Computed values

Crystal & Symmetry & Method & Mean atomic volume [Å3/atom] & experiment \\
\hline
KCuWS$_4$ & #82 & DFT-r2SCAN & 25 & - \\
Li$_2$HgO$_2$ & #139 & DFT-PBE & 15 & - \\
Y$_2$Ru$_2$O$_7$ pyrochlore & - & DFT-r2SCAN & 12 & - \\
F6 Hg1 Pt1 & R-3, rhombohedral & DFT-r2SCAN & 14 & - \\
Sb1 Si1 Te3 & R-3, rhombohedral & vdW-DF3-opt2 & 32 & - \\
LaPaS4 & R-3m & DFT-r2SCAN & 24 & - \\
BeMn(OH)$_4$ & #4 & DFT-PBE & 10 & - \\
B2 LuIr & #221 & DFT-r2SCAN & 19 & volume 18.50 Å³/atom (diffraction) \\
TlI & F-43m & r2SCAN+rVV10 & 59 & TlI (Pm-3m): volume 36.99 Å³/atom (diffraction) \\
CrMnFe$_4$As$_2$ & #11 & DFT-r2SCAN & 14 & - \\
ScHBrCl & P63mc & r2SCAN+rVV10 & 18 & - \\
PdZn$_2$ & #62 & DFT-r2SCAN & 14 & - \\